Simulation summary

TPSS predicts that a nanosheet of rhombohedral BN (2 layers) has a mean electron mass of 0.50 electron masses.
DFT (PBE) predicts that a substitutional Hf impurity at the Ti site in orthorhombic ordered Zr₀.₅Ti₀.₅Si (No. 31) (1 in 8) has a density of states within about 0.4 eV of the Fermi level of 0.376 states/eV per atom.
MACE-MPA-0 (machine-learned potential) gives a neutral Li vacancy defect in α-AlLiO₂ (No. 166) (28-atom cell, from the pure elements) a defect formation energy of 3.95 eV.
DFT (PBEsol) gives an orthorhombic GeSc₂Se₂Te₂(100) slab (No. 44) (5.6 Å film) a surface energy of 0.21 J/m².
HSE06@PBE predicts that a nanosheet of ordered SnTe₀.₅Se₀.₅ has an ionization potential of 3.86 eV.
WC predicts that a neutral S vacancy in Ba2Li2CS (P-6m2) (24-atom cell) has a calculated gap between filled and empty levels of 0.090 eV.
PBE+D3(BJ) gives a substitutional As impurity at the S site in orthorhombic SiS₂ (1 in 24) a lattice constant a of 5.298 Å, a lattice constant b of 9.715 Å, a lattice constant c of 5.536 Å, a mean distance from the doped site to its 2 nearest neighbours of 2.355 Å and a change in volume per atom of 0.188 %.
vdW-DF-C09 gives WMoO6 (Pm) (remark: doubtful) a hole mass (harmonic mean over directions) of 1.721 m_e.
DFT (r2SCAN) predicts that a C40 NbSi₂(0001) slab (11.0 Å film) has a work function of 4.05 eV. Experiment gives NbSi2 (P6222) a work function of 4.19 eV (298 K).
rev-vdW-DF2 predicts that a sheet of Zn2PI (R3m) (2 layers) has a hole mass (harmonic mean over directions) of 0.169 m_e.
r²SCAN+D3(BJ) gives a nanosheet of orthorhombic Sb₂Se₃ (1 layer) an energy of formation of -0.18 eV per atom.
HSE06@PBE gives a nanosheet of hexagonal GaSe (No. 187) (4 layers) a calculated band gap of 1.80 eV. When GaSe (monolayer, P-6m2) is measured, the band gap is 3.5 eV (monolayer, film, scanning tunnelling spectroscopy).
SCAN gives Al2In2GaAs5 (Pm) (remark: doubtful: it includes the strain energy of another functional's geometry) an energy of mixing from In4GaAs5 and Al4GaAs5 in the R3m structure of 6.536 meV/atom.
PBE+D3(BJ) gives trigonal ordered In₀.₅Ga₀.₅Se (No. 164) a bulk modulus of 28 GPa.
DFT (r2SCAN) predicts that the (111) surface of Li2O (Fm-3m) (13.4 Å film) (remark: doubtful: it includes the strain energy of another functional's geometry) has a surface energy of 0.66 J/m².
HSEsol gives a (110)-oriented slab of CsI (about 11 Å thick, with K for the outermost Cs) a calculated smallest direct gap of 4.230 eV.
DFT (r2SCAN) predicts that orthorhombic La₂PbO₄ (No. 63) has a hole mass (harmonic mean over directions) of 1.129 m_e.
GLLB-SC predicts that WMoSTe3 (Pm) has a mean electron mass of 0.63 electron masses.
MACE-MPA-0 (machine-learned potential) predicts that an orthorhombic LuLaO₃(100) slab (9.0 Å film) has a surface energy of 1.09 J/m².
PW91 gives a B2 RuSc(110) slab (No. 221) (4.5 Å film) a work function of 3.86 eV.
hybrid DFT (HSE06) predicts that a substitutional Sb impurity at the Se site in hexagonal ZnSe (under +2% of biaxial strain in the (0001) plane, 1 in 18) (remark: doubtful) has a net spin moment of the cell of 1 μB.
HSE06+D4 gives a trigonal ZnHg₂S₂Se(11-20) slab (No. 156) (8.3 Å film) an electron affinity of 4.43 eV.
SevenNet-0 (machine-learned potential) gives the (100) surface of MnP-type CrP (Pnma) (5.3 Å film) a surface energy of 2.01 J/m².
DFT (r2SCAN) gives a substitutional Fe impurity at the Ga site in GaN (1 in 24) a net spin moment of the cell of 5 μB and a largest spin moment on one atom of 3.612 μB.